When Ni$_{\mathrm{Fe}}$ in Fe$_2$TeSO$_8$F$_2$ (space group No. 5) (1 of 4 replaced) is calculated with r²SCAN+rVV10 (remark: doubtful: it includes the strain energy of another functional's geometry), the substitution energy is 2.4 eV.
We ran GGA-PBEsol on V$_{\mathrm{C}}^{×}$ (site 1 of 5) in HfTa$_2$Nb$_2$C$_5$ (hafnium tantalum niobium carbide) (space group No. 8) (30-atom supercell) and found that its mean outward shift of the defect site's first shell of neighbours is 0.087 Å and its largest shift of a host atom is 0.114 Å.
When the (110) facet of NbNO (space group No. 109) (slab thickness = 8.4 Å) is calculated with HSE06@PBE, the computed band gap is 3.1 eV. Experimentally, NbNO (P21/c) has a band gap of 2.1 eV (film).
We ran vdW-DF-C09 on V$_{\mathrm{Zn}}^{×}$ (site 1 of 3) in MgHgZn$_3$S$_5$ (magnesium mercury zinc sulfide) (space group No. 8) (30-atom supercell) (remark: doubtful: the moment doesn't fit the electron count, so bands are partly filled on this k-mesh) and found that its net spin moment of the cell is 0.971 μB and its largest spin moment on one atom is 0.201 μB.
When a 2D sheet of NbWS$_4$ (niobium tungsten sulfide) (space group No. 6) (1-layer slab) is calculated with optB88-vdW, the density of states within about 0.2 eV of the Fermi level is 0.502 states/eV per atom.
We ran SevenNet-l3i5 (machine-learned potential) on ordered Sn$_{2.5}$Ge$_{0.5}$N$_4$ (space group No. 6) and found that its bulk modulus is 75 GPa.
When a neutral Ge-on-Pb antisite in PbSi2Ge3 (space group P3m1) (24-atom cell) is calculated with GGA-PBEsol, the density of states within about 0.4 eV of the Fermi level is 0.151 states/eV per atom.
We ran PET-OMat-S+D3(BJ) (machine-learned potential) on Bi$_3$SbI$_{12}$ (space group No. 146) and found that its formation energy is -0.8 eV/atom.